Q: What does DFT-PBE give for ceria (CeO2) (+1% [110] uniaxial strain) (remark: without LO-TO splitting)?
A: The highest-frequency Γ mode without LO–TO splitting is 421 cm^-1.
Experiment gives unstrained CeO2 (fluorite, Fm-3m) a highest zone-centre phonon of 465 cm⁻¹.

Q: What does DFT (LDA) give for tetragonal HgFI in P-4m2, no. 115?
A: The effective mass of electrons is 0.13 m_0.